Simulation summary

According to r²SCAN, Bi2RuFeO6 (space group R3) (remark: doubtful: the average over energy may be far from the value at the Fermi level itself, and can even change the other way) has an electronic density of states near the Fermi level (within about 0.2 eV) of 0.593 states/eV per atom and a spin polarization P close to the Fermi level of 0.83 %.
According to GGA-PBEsol, MgLi (space group R-3m) (using the MgAg cell parameters) has an electronic density of states near the Fermi level (within about 0.2 eV) of 0.383 states/eV per atom and an average vF of 8.651 10⁵ m/s.
According to GGA-PBE, Mn3NiN (space group Pm-3m) (+1.5% axial strain in the [001] direction) has an electronic density of states near the Fermi level (within about 0.2 eV) of 0.942 states/eV per atom, a spin polarization P close to the Fermi level of -5.42 % and a maximum site-projected spin moment of 2.430 μ_B.
At the GGA-PBEsol level, Co2OTe (space group P3m1) (+3.6% axial strain in the [11-20] direction) shows an electronic density of states near the Fermi level (within about 0.2 eV) of 0.743 states/eV per atom, an average vF of 1.813 10⁵ m/s, a spin polarization P close to the Fermi level of -29.42 %, a maximum site-projected spin moment of 2.057 μ_B, a strain energy of 3.905 meV atom⁻¹ and an axial stress under uniaxial loading (tensile positive) of 2.421 GPa.
According to GGA-PBEsol, B20 NiSi (ε_biax = -1.2% in the (001) plane) has an electronic density of states near the Fermi level (within about 0.2 eV) of 0.327 states/eV per atom, a strain energy of 1.837 meV atom⁻¹ and an average in-plane stress (tensile positive) of -1.967 GPa.
According to GGA-PBE, Co4Al3Fe (space group P4/mmm) (+3% biaxial strain in the (100) plane) (remark: doubtful) has an electronic density of states near the Fermi level (within about 0.2 eV) of 0.351 states/eV per atom and a spin polarization P close to the Fermi level of 36.70 %.
At the GGA-PBEsol level, TiVO4 (space group R-3m) (using the TiZrO4 cell parameters) shows an electronic density of states near the Fermi level (within about 0.2 eV) of 0.597 states/eV per atom, a spin polarization P close to the Fermi level of 99.98 % and a maximum site-projected spin moment of 1.085 μ_B.
At the LDA level, Fe6PtAg (space group P4/mmm) shows an electronic density of states near the Fermi level (within about 0.2 eV) of 1.276 states/eV per atom, a spin polarization P close to the Fermi level of -26.27 % and a maximum site-projected spin moment of 2.519 μ_B.
According to LDA, Co (space group Fm-3m) has an electronic density of states near the Fermi level (within about 0.2 eV) of 1.136 states/eV per atom, an average vF of 3.774 10⁵ m/s, a spin polarization P close to the Fermi level of -73.47 % and a maximum site-projected spin moment of 1.663 μ_B. As measured, Co (cubic close-packed (fcc), nanocrystalline, Fm-3m) has an ordered moment of 1.8 μB (film, 21.6 nm, for Co, 300 K, SQUID magnetometry).
According to LDA, CsCl-type RuSi (space group Pm-3m) (remark: doubtful) has an electronic density of states near the Fermi level (within about 0.2 eV) of 0.111 states/eV per atom.
At the LDA level, Nd2CuO4 (space group I4/mmm) (+1.5% axial strain in the [001] direction) shows an electronic density of states near the Fermi level (within about 0.2 eV) of 2.691 states/eV per atom, a spin polarization P close to the Fermi level of 97.29 %, a maximum site-projected spin moment of 2.713 μ_B, a strain energy of 1.731 meV atom⁻¹ and an axial stress under uniaxial loading (tensile positive) of 3.285 GPa. In experiments on Nd2CuO4 (I4/mmm), the ordered moment is 1.3 μB (for Nd, roughly, at 0.4 K, by neutron scattering, on a single crystal).
At the GGA-PBE level, PbSiGe2 (space group R3m) shows an electronic density of states near the Fermi level (within about 0.2 eV) of 0.160 states/eV per atom and an average vF of 6.080 10⁵ m/s.
At the GGA-PBEsol level, Sn3SiGe2 (space group Imm2) (-1% biaxial strain in the (001) plane) (remark: doubtful) shows an electronic density of states near the Fermi level (within about 0.2 eV) of 0.086 states/eV per atom.
According to r²SCAN, Sc2GeSi (space group Amm2) has an electronic density of states near the Fermi level (within about 0.2 eV) of 0.454 states/eV per atom and an average vF of 4.846 10⁵ m/s.
According to revPBE, Fe2CoNi (space group Fm-3m) (at 6 GPa) has an electronic density of states near the Fermi level (within about 0.2 eV) of 1.433 states/eV per atom, an average vF of 2.037 10⁵ m/s, a spin polarization P close to the Fermi level of -80.30 % and a maximum site-projected spin moment of 2.715 μ_B.
At the LAK level, RuWCN (space group P63mc) shows an electronic density of states near the Fermi level (within about 0.2 eV) of 0.571 states/eV per atom.
At the optB88-vdW level, TaWRu3Co3 (space group P4mm) (ε_biax = +1.5% in the (001) plane) shows an electronic density of states near the Fermi level (within about 0.2 eV) of 0.920 states/eV per atom, a strain energy of 7.487 meV atom⁻¹ and an average in-plane stress (tensile positive) of 5.405 GPa.
According to optB88-vdW, Cd (space group R-3m) has an electronic density of states near the Fermi level (within about 0.2 eV) of 0.347 states/eV per atom, an average vF of 14.14 10⁵ m/s, a Voigt–Reuss–Hill shear modulus of 8.88 GPa, an E_VRH of 25.09 GPa, an elastic stiffness constant C11 of 50.12 GPa and an elastic stiffness constant C12 of 40.55 GPa. Experiment gives Cd (close-packed hexagonal, P63/mmc) a Young's modulus of 55 GPa. Experiment gives Cd (hcp, P63/mmc) a shear modulus of 25 GPa (300 K, approximate).
According to PW91, B2 TiRu (+2.4% axial strain in the [110] direction) has an electronic density of states near the Fermi level (within about 0.2 eV) of 0.265 states/eV per atom, an average vF of 6.871 10⁵ m/s, a strain energy of 5.583 meV atom⁻¹ and an axial stress under uniaxial loading (tensile positive) of 5.654 GPa.
According to LDA (VWN), GeSe2 (space group P-3m1) has an electronic density of states near the Fermi level (within about 0.2 eV) of 0.342 states/eV per atom and an average vF of 3.386 10⁵ m/s.
According to GGA-PBE, Sb2FeNiS2 (space group Pm) (using the Nb2FeNiS2 cell parameters) (remark: doubtful) has an electronic density of states near the Fermi level (within about 0.2 eV) of 0.296 states/eV per atom.
At the r²SCAN level, Hf2VCN2 (space group Imm2) (ε_biax = -1.5% in the (010) plane) (remark: not the ground state; doubtful) shows an electronic density of states near the Fermi level (within about 0.2 eV) of 0.478 states/eV per atom, a strain energy of 9.730 meV atom⁻¹ and an average in-plane stress (tensile positive) of -9.690 GPa.
At the GGA-PBE level, PdCo2Ni (space group P21/m) shows an electronic density of states near the Fermi level (within about 0.2 eV) of 0.935 states/eV per atom, a spin polarization P close to the Fermi level of -66.60 % and a maximum site-projected spin moment of 1.782 μ_B.
According to GGA-PBEsol, a freestanding sheet of TiSSe (in-plane uniaxial ε = +2.4%, ⊥ shortest lattice translation, other dimensions kept constant) has an electronic density of states near the Fermi level (within about 0.2 eV) of 0.252 states/eV per atom, a strain energy of 3.973 meV atom⁻¹ and a σ2D (uniaxial, tensile positive) of 1.705 N/m.